Calculated properties

* VCoGe2 (P4/nmm): HSEsol atomic volume 13 Å3/atom
* VCo3 (P63/mmc): r2SCAN+rVV10 atomic volume 10 Å3/atom [measured: VCo3 (P6/mmm): volume 11.21 Å³/atom (diffraction)]